Calculated properties

Task: estimate the r²SCAN+rVV10 result for GaBi4Se7 (space group P-3m1).
Answer: N(E) within ~0.4 eV of E_F 0.231 states/eV per atom

Q: What does PBEsol give for Pt9AlSn2 (space group P4/mmm)?
A: The N(E) within ~0.4 eV of E_F is 0.399 states/eV per atom.

Q: What does HSE06 give for La₃Cu₂O₇ (space group #139)?
A: The N(E) within ~0.4 eV of E_F is 0.163 states/eV per atom.

Q: What does vdW-DF3-opt1 give for HfW₄Si₃C₈ (space group #156)?
A: The N(E) within ~0.4 eV of E_F is 0.442 states/eV per atom.

Q: What does HSE06 give for Fe₃Ir₂PdNi₆ (space group #25)?
A: The N(E) within ~0.4 eV of E_F is 0.295 states/eV per atom, the spin polarization near the Fermi level is -9.02 % and the maximum local spin moment is 3.597 μB.

Q: What does PBEsol+SOC give for FeNi2B (space group Pnma)?
A: The N(E) within ~0.4 eV of E_F is 0.797 states/eV per atom, the maximum local spin moment is 2.276 μB and the largest magnitude of the atomic orbital moment μ_L is 0.056 μB.

Task: estimate the optPBE-vdW result for Mn₃Zn₁₁ (space group #71) ((001)-plane biaxial strain: -3%, cell clamped out of plane).
Answer: N(E) within ~0.4 eV of E_F 0.519 states/eV per atom, spin polarization near the Fermi level -22.93 % and maximum local spin moment 2.964 μB

Q: What does r2SCAN give for ScCu₂Zn (space group #225)?
A: The N(E) within ~0.4 eV of E_F is 0.522 states/eV per atom.

Q: What does WC give for Cu₇S₅SeTe (space group #160) (P = 6 GPa)?
A: The N(E) within ~0.4 eV of E_F is 0.684 states/eV per atom.

Q: What does PBEsol give for ZrS₂ (space group #11) (same crystal lattice as CmS2)?
A: The N(E) within ~0.4 eV of E_F is 0.418 states/eV per atom.

Q: What does PBEsol give for Fe₉Al₂Ga (space group #12) (Immm ordering)?
A: The N(E) within ~0.4 eV of E_F is 1.029 states/eV per atom, the spin polarization near the Fermi level is -20.28 % and the maximum local spin moment is 2.377 μB.

Task: estimate the rev-vdW-DF2 result for PtSn₂Ta₂S₁₀ (space group #164).
Answer: N(E) within ~0.4 eV of E_F 0.250 states/eV per atom

Q: What does vdW-DF2 give for VPt₃Se₄Te₄ (space group #156) (spin-unpolarized)?
A: The N(E) within ~0.4 eV of E_F is 0.529 states/eV per atom.

Q: What does rev-vdW-DF2 give for WSe3 (space group P-421m)?
A: The N(E) within ~0.4 eV of E_F is 0.628 states/eV per atom and the E − E(P4/mbm) is 181.8 meV atom⁻¹.

Measurements on CrN (orthorhombic antiferromagnetic, Pnma) find an ordered moment of 2.36 μB (for Cr, neutron diffraction).
Q: What does r²SCAN+rVV10 give for CrN (space group #139)?
A: The N(E) within ~0.4 eV of E_F is 0.141 states/eV per atom and the maximum local spin moment is 2.652 μB.

Task: estimate the vdW-DF result for TaMoRu2Ni2Si6 (space group Cm).
Answer: N(E) within ~0.4 eV of E_F 0.422 states/eV per atom

Q: What does r2SCAN give for Sr₃RuFe₂O₉ (space group #164) ((112̄0)-plane biaxial strain: -0.5%)?
A: The N(E) within ~0.4 eV of E_F is 0.189 states/eV per atom, the spin polarization near the Fermi level is 6.39 %, the maximum local spin moment is 3.553 μB, the E_strained − E_unstrained is 0.656 meV atom⁻¹ and the mean in-plane normal stress in the tension-positive convention is -1.512 GPa.

Q: What does MS-PBEl give for In₂AlSe₄ (space group #82)?
A: The N(E) within ~0.4 eV of E_F is 0.268 states/eV per atom and the ΔE vs. I4̄2m order is 16.03 meV atom⁻¹.

Q: What does r2SCAN give for ScIn2SiS2 (space group C2/c)?
A: The N(E) within ~0.4 eV of E_F is 0.239 states/eV per atom.

Task: estimate the r2SCAN result for Mg₃HfRh₈ (space group #156).
Answer: N(E) within ~0.4 eV of E_F 0.660 states/eV per atom

Task: estimate the PBEsol result for Hf₁₀Al₆N (space group #162) (in the Hf₁₀Ga₆N lattice).
Answer: N(E) within ~0.4 eV of E_F 0.744 states/eV per atom

Task: estimate the optB88-vdW result for TiWS₂Se₂ (space group #164).
Answer: N(E) within ~0.4 eV of E_F 0.287 states/eV per atom

Q: What does PBEsol give for ordered RbMo₀.₅W₀.₅Cl₆ (space group #166) ((0001)-plane biaxial strain: +1.5%) (remark: doubtful: the average over energy may be far from the value at the Fermi level itself, and can even change the other way)?
A: The N(E) within ~0.4 eV of E_F is 0.547 states/eV per atom.

Task: estimate the PBEsol result for TaNb₅P₆ (space group #38) ((100)-plane biaxial strain: -3%, cell clamped out of plane).
Answer: N(E) within ~0.4 eV of E_F 0.274 states/eV per atom, E_strained − E_unstrained 39.11 meV atom⁻¹ and mean in-plane normal stress in the tension-positive convention -14.05 GPa